According to r2SCAN+rVV10, SrCoSi in P4/nmm has an average DOS within approximately ±0.2 eV of the Fermi level of 0.501 states/eV per atom. According to hybrid DFT (HSE06), InGaSTe in Pm has a computed band-gap energy of 1.38 eV. At the DFT-PBEsol level, RbNaZnS2 in C2/c (+3.6% shear strain between [010] and [100]) shows a lowest q = 0 optical phonon frequency ν_opt (minus sign if imaginary) of 41.72 cm^-1, a mean electronic dielectric constant ε∞ of 4.119 and a mean long-wavelength refractive index of 2.030. According to AM05, K₂TeI₆ in Fm-3m has an average volume per atom of 44.1 Å^3/atom. According to DFT (r2SCAN), Ba4BiAs3O10 in P1 has an E_form of -2.21 eV per atom. According to DFT (r2SCAN), Ba₄PtP in P2/m (+1% biaxial strain in the (010) plane) has an average volume per atom of 49.6 Å^3/atom. According to PET-OMat-S (machine-learned potential), Ga₂AlBAs₄ in P-42m has a G_Hill of 46.49 GPa, a Young's modulus E in the Hill approximation of 115.2 GPa, a C11 of 121.5 GPa, a C12 of 50.13 GPa, a C13 of 50.84 GPa and a C33 of 115.2 GPa. According to DFT-PBEsol, Rb₃RhF₆ in R-3 has an E_form of -2.36 eV per atom. At the PET-OMat-S (machine-learned potential) level, BeZnS₂ in P-4m2 shows an E_form of -0.92 eV per atom. At the r2SCAN0 level, wurtzite InP in P6₃mc shows a computed lowest direct bandgap of 2.457 eV. Experimentally, InP (P63mc) has a band gap of 1.42 eV (nanostructure, 300 K, photoluminescence). At the optB88-vdW level, Pd₇Hg in Fm-3m shows a computed band-gap energy of 0.00 eV. At the HSE06+D3(BJ) level, Tl₂Ga₂S₃Te in P3m1 (at 1 GPa) shows a computed band-gap energy of 0.41 eV.